OFR2 predicts that Ni2AuAl in P4/mmm (on the lattice of Ni2AuGa) (remark: doubtful: the average over energy may be far from the value at the Fermi level itself, and can even change the other way) has a near-Fermi-level density of states (DOS, window half-width ≈ 0.2 eV) of 0.387 states/eV per atom.

DFT (PBEsol) predicts that Lu₂BiAsO₈ in C2 (+1.2% (001) biaxial strain) has a polarization-averaged long-wavelength refractive index of 2.309.

HSE06 hybrid DFT gives W₃Mo₆MnCr₂ in Imm2 a ΔH_f of 0.39 eV atom⁻¹.

HSE06 hybrid DFT predicts that BaSrTaNbO₇ in P1 (remark: doubtful: it includes the strain energy of another functional's geometry) has a mixing energy relative to Sr₂TaNbO₇ and Ba₂TaNbO₇ in the Cm structure of 13.45 meV/atom.

DFT-LDA predicts that Sc₄Se₃SCl₄ in Fmm2 (-1% (001) biaxial strain) has an atomic volume of 22.3 Å^3/atom.

r2SCAN meta-GGA predicts that Ag2ZnSiS4 in I-4 (+1.6% uniaxial strain along [110], other dimensions held) has a lowest optical-branch frequency at the BZ center (negative for an imaginary mode) of 32.38 cm^-1.

DFT (PBEsol) predicts that Sr₂HfS₄ in Pbam has an atomic volume of 24.1 Å^3/atom.

SOGGA gives Sr₂CaSe₃ in P3̄m1 a lowest optical-branch frequency at the BZ center (negative for an imaginary mode) of 81.29 cm^-1, an orientationally averaged electronic relative permittivity ε_r,∞ of 5.664, a polarization-averaged long-wavelength refractive index of 2.380 and a refractive index difference n_e − n_o of 0.004.

DFT (PBEsol) gives Lu₃TaN₄ in Cmmm a Debye temperature derived from elastic moduli of 519.0 K.

BEEF-vdW predicts that CsRbSe in F-43m has an atomic volume of 49.8 Å^3/atom.

DFT (PBEsol) predicts that ordered Mg₀.₅Zn₀.₅RuGa in P3̄m1 has an atomic volume of 14.1 Å^3/atom.

HSE06 hybrid DFT predicts that VIr₂Zn in P4/mmm (-2% (001) biaxial strain) has a lowest optical-branch frequency at the BZ center (negative for an imaginary mode) of 78.76 cm^-1.

mBEEF predicts that Cr₂Mn in Cmcm has a near-Fermi-level density of states (DOS, window half-width ≈ 0.2 eV) of 1.064 states/eV per atom.

DFT-LDA predicts that Sc₂CuIn in P4/mmm (at 1 gigapascals) has a near-Fermi-level density of states (DOS, window half-width ≈ 0.2 eV) of 0.864 states/eV per atom and a Fermi velocity averaged over the Fermi surface of 2.825 10⁵ m/s.

HSE06 hybrid DFT predicts that ordered Ba₀.₂₅Sr₀.₇₅O in Pm3̄m (at 8 gigapascals) has a computed direct gap E_g,dir of 3.624 eV.

HSE06 hybrid DFT predicts that BaFeRhP₂ in I4̄m2 has a near-Fermi-level density of states (DOS, window half-width ≈ 0.2 eV) of 0.253 states/eV per atom, a Hill-averaged shear modulus G_H of 62.50 GPa, a Young's modulus (Voigt–Reuss–Hill average) of 154.9 GPa, a C11 of 224.9 GPa, a C12 of 62.24 GPa and a C13 of 54.18 GPa.

DFT-LDA gives ordered Cd₀.₇₅Hg₀.₂₅S₀.₂₅Te₀.₇₅ in P3m1 a ΔH_f of -0.34 eV atom⁻¹.

PET-MAD-S 1.6 (machine-learned potential) gives Mo2WB6 in R-3m a ΔH_f of -0.21 eV atom⁻¹.

In experiments on SrBrI (Pnma), the optical gap is 5.7 eV (78 K). GW (G0W0 from HSE06) predicts that SrBrI in P4/nmm has a computed direct gap E_g,dir of 6.005 eV.

rMS-RPBEl predicts that NbMo3S8 in R3m has a near-Fermi-level density of states (DOS, window half-width ≈ 0.4 eV) of 0.321 states/eV per atom.

TASK gives ordered HgS₀.₂₅Se₀.₇₅ in Cm (remark: doubtful: the gap is so narrow that the bands may be crossed or inverted) a computed direct gap E_g,dir of 0.047 eV.

PET-OMAD-S (machine-learned potential) predicts that Al₂S₂Te in I4₁md has an atomic volume of 24.9 Å^3/atom.

rVV10 predicts that Hf₂NbSe₂Te₄ in P3m1 (+0.5% [112̄0] uniaxial strain) has a near-Fermi-level density of states (DOS, window half-width ≈ 0.2 eV) of 0.429 states/eV per atom, a strain energy per atom of 0.179 meV/atom and an applied uniaxial stress (σ > 0 for tension) of 0.362 GPa.

WC gives CsNa2As in Fm-3m an orientationally averaged effective hole mass (harmonic average) of 0.182 m0.

TPSS gives AgCu2Pt in P-6m2 a near-Fermi-level density of states (DOS, window half-width ≈ 0.2 eV) of 0.352 states/eV per atom and a Fermi velocity averaged over the Fermi surface of 8.748 10⁵ m/s.

HSE06 hybrid DFT predicts that In₅Ga₂P₅As₂ in R3m (ε_biax = +1.5% in the (0001) plane, all other strains zero) has a lowest optical-branch frequency at the BZ center (negative for an imaginary mode) of 32.16 cm^-1.

SevenNet-0 (machine-learned potential) predicts that ordered Sn₀.₅Ge₀.₂₅Si₀.₂₅ in Pmm2 (-2.25% [010] uniaxial strain) has a strain energy per atom of 1.729 meV/atom and an applied uniaxial stress (σ > 0 for tension) of -0.804 GPa.

In experiments on unstrained BP (cubic, F-43m), the static permittivity is 11 (298 K). DFT (PBEsol) predicts that zinc-blende BP in F-43m (+3% shear strain between [001] and [110]) has a static relative permittivity of 9.5.

DFT-LDA predicts that ordered Hg₀.₅Zn₀.₅S in P3m1 (remark: without LO-TO splitting) has a highest Γ-point phonon frequency of 339 cm^-1.

r2SCAN+SOC gives TiTaCu₂ in P6̄m2 an atomic volume of 14.8 Å^3/atom.

r2SCAN meta-GGA gives KHBrI in Pm a lowest optical-branch frequency at the BZ center (negative for an imaginary mode) of 38.42 cm^-1, an orientationally averaged electronic relative permittivity ε_r,∞ of 2.585 and a polarization-averaged long-wavelength refractive index of 1.608.

When MnRh (tetragonal CuAu (L1_0) type, P4/mmm) is measured, the ordered moment is 2.3 μB (for Mn, 77 K, neutron diffraction). HSE06 hybrid DFT predicts that CsCl-type MnRh (remark: not the ground state) has a near-Fermi-level density of states (DOS, window half-width ≈ 0.4 eV) of 0.554 states/eV per atom, a highest Gamma-point phonon wavenumber of the calculated cell of 217.2 cm^-1 and a maximum local spin moment of 4.358 Bohr magnetons.